{"compound": "Te", "space_group": "P3121", "system": "+0.5% uniaxial strain along [0001]", "method": "DFT-HSE06", "softest optical mode frequency at q = 0 (negative if unstable) [cm^-1]": 83.06}
{"compound": "Ti", "space_group": "P6/mmm, No. 191", "system": "+2.4% axial strain in the [1-100] direction", "method": "vdW-DF-cx", "remark": "doubtful: the average over energy may be far from the value at the Fermi level itself, and can even change the other way", "DOS within ~0.2 eV of EF [states/eV per atom]": 1.025}
{"compound": "hcp Co", "method": "DFT (LDA)", "remark": "doubtful", "avg. Fermi velocity vF [10⁵ m/s]": 3.627}
{"compound": "In₂GeSb₂Te₇", "space_group": "P-3m1, No. 164", "method": "rVV10", "bulk modulus K [GPa]": 35}
{"compound": "TiTa₇ intermetallic", "space_group": "P4/mmm, No. 123", "method": "PBEsol+DMFT", "calculated bandgap [eV]": 0.0}
{"compound": "BaCaPt₂N₂ (barium calcium platinum nitride)", "space_group": "P-4m2, No. 115", "method": "rev-vdW-DF2", "DOS within ~0.2 eV of EF [states/eV per atom]": 0.299}
{"compound": "Be₃ZnS₂Se₂", "space_group": "R3m, No. 160", "method": "PET-OMAD-S (machine-learned potential)", "VRH shear modulus G [GPa]": 47.04, "VRH Young's modulus [GPa]": 117.6, "C11 [GPa]": 142.5, "C12 [GPa]": 45.80, "C13 [GPa]": 39.09, "C33 [GPa]": 174.8}
{"compound": "WRu intermetallic", "space_group": "Cmmm, No. 65", "system": "lattice parameters set to TaRu values", "method": "r2SCAN-L", "DOS within ~0.2 eV of EF [states/eV per atom]": 0.508, "avg. Fermi velocity vF [10⁵ m/s]": 4.059}
{"compound": "NaK₂OCl", "space_group": "P4/mbm, No. 127", "method": "DFT-r2SCAN", "remark": "doubtful", "calculated bandgap [eV]": 1.8}
{"compound": "ZrVP", "space_group": "P-62m", "system": "on the lattice of ZrMoP", "method": "DFT-r2SCAN", "calculated bandgap [eV]": 0.0}
{"compound": "ordered PbS₀.₂Se₀.₈", "space_group": "R3m, No. 160", "system": "lattice parameters set to Hg₅SSe₄ values", "method": "DFT-HSE06", "calculated smallest direct gap [eV]": 0.717}
{"compound": "Na₂Pd₃O₄ (sodium palladium oxide)", "space_group": "Immm, No. 71", "method": "DFT (LDA)", "remark": "doubtful: it includes the strain energy of another functional's geometry", "E_f [eV/atom]": -1.1}
{"compound": "KIF₂", "space_group": "P6₃/mmc, No. 194", "method": "PET-MAD-S 1.6 (machine-learned potential)", "atomic volume [Å3/atom]": 26}
{"compound": "Sn₃Te (tin telluride)", "space_group": "P4/mmm, No. 123", "method": "DFT-r2SCAN", "E_f [eV/atom]": 0.0}
{"compound": "InGa₃Te₃Se", "space_group": "P3m1, No. 156", "system": "+1.5% isotropic strain within the (0001) plane", "method": "DSH", "calculated bandgap [eV]": 1.2}
{"compound": "Ca₂GaSn intermetallic", "space_group": "P4/mmm, No. 123", "method": "PET-OMat-S (machine-learned potential)", "VRH shear modulus G [GPa]": 19.32, "VRH Young's modulus [GPa]": 49.14, "C11 [GPa]": 69.68, "C12 [GPa]": 7.18, "C13 [GPa]": 29.57, "C33 [GPa]": 50.86}
{"compound": "LaHSe₂", "space_group": "P2₁/m, No. 11", "method": "DFT-r2SCAN", "softest optical mode frequency at q = 0 (negative if unstable) [cm^-1]": 49.57, "one-third of the trace of the high-frequency dielectric tensor": 5.668, "zero-frequency electronic refractive index (directional average)": 2.381}
{"compound": "ZnAl₂Se₂S₂", "space_group": "P2, No. 3", "method": "DD-RSH-CAM", "calculated bandgap [eV]": 4.0}
{"compound": "CdHgZn2S4", "space_group": "R3m", "system": "-3% uniaxial strain along [11-20]", "method": "DFT-HSE06", "calculated smallest direct gap [eV]": 1.561, "E_strain [meV atom⁻¹]": 4.287, "uniaxial stress σ (positive in tension) [GPa]": -2.020}
{"compound": "K₂ZrTeO₆", "space_group": "Fm-3m, No. 225", "method": "LDA+U", "atomic volume [Å3/atom]": 13}
{"compound": "Cs₂InScS₄ (cesium indium scandium sulfide)", "space_group": "P-3m1, No. 164", "method": "r2SCAN-L", "me* [m0]": 0.89}
{"compound": "CsKAg₂O₄ (cesium potassium silver oxide)", "space_group": "C2, No. 5", "system": "-1% isotropic strain within the (001) plane", "method": "SCAN+rVV10", "calculated smallest direct gap [eV]": 1.789}
{"compound": "PdPbF₆ (palladium lead fluoride)", "space_group": "R-3, No. 148", "system": "-1% isotropic strain within the (0001) plane", "method": "DFT-r2SCAN", "remark": "without LO-TO splitting", "highest optical phonon frequency at Γ [cm^-1]": 563}
{"compound": "AuCoS2", "space_group": "P63/mmc", "method": "PET-MAD-S 1.6 (machine-learned potential)", "VRH shear modulus G [GPa]": 47.09, "VRH Young's modulus [GPa]": 123.5, "C11 [GPa]": 152.8, "C12 [GPa]": 58.50, "C13 [GPa]": 68.51, "C33 [GPa]": 359.8}
{"compound": "Ru3Ni3Ge2Si", "space_group": "P-62m", "method": "PBEsol+DMFT", "largest long-lived d-shell local moment in the paramagnetic state [Bohr magnetons]": 0.151, "largest instantaneous d-shell magnetic moment [Bohr magnetons]": 1.493, "mass enhancement m*/m": 1.312}
{"compound": "Sc₃Zr intermetallic", "space_group": "I4/mmm, No. 139", "method": "BEEF-vdW", "DOS within ~0.4 eV of EF [states/eV per atom]": 1.551}
{"compound": "SiZr₂TiO₈", "space_group": "Cmm2, No. 35", "method": "DFT-PBEsol", "remark": "without LO-TO splitting", "highest optical phonon frequency at Γ [cm^-1]": 811}
{"compound": "Sr₂SnS₃Se", "space_group": "Ama2, No. 40", "method": "N12", "calculated bandgap [eV]": 2.3}
{"compound": "chalcopyrite CuAlS2", "space_group": "I-42d", "system": "at 4 GPa", "experiment": "CuAlS2 (I-42d) at ambient pressure: band gap = 3.5 eV (optical absorption and thermoreflectance)", "method": "PBEsol+D3", "calculated smallest direct gap [eV]": 1.846}
{"compound": "Hf₂Mn₃Fe intermetallic", "space_group": "R-3m, No. 166", "system": "-1% axial strain in the [0001] direction", "method": "DFT-PBEsol", "remark": "without LO-TO splitting", "highest optical phonon frequency at Γ [cm^-1]": 345}
{"compound": "GaAl₂N₃ (gallium aluminum nitride)", "space_group": "P6₃mc, No. 186", "system": "at 12 GPa", "experiment": "GaAl2N3 (alloy, P63mc): band gap = 4.87 eV (film, optical transmittance and reflectance)", "method": "DFT-HSE06", "calculated smallest direct gap [eV]": 5.016}
{"compound": "GaAl₃PSb₃", "space_group": "Cm, No. 8", "method": "PET-OMat-S (machine-learned potential)", "VRH shear modulus G [GPa]": 31.01, "VRH Young's modulus [GPa]": 77.91, "Poisson's ratio from the Hill-averaged bulk and shear moduli": 0.256, "empirically predicted hardness HV [GPa]": 4.683, "longitudinal sound speed in the polycrystalline material [km/s]": 4.795, "transverse acoustic velocity vT in polycrystalline form [km/s]": 2.745}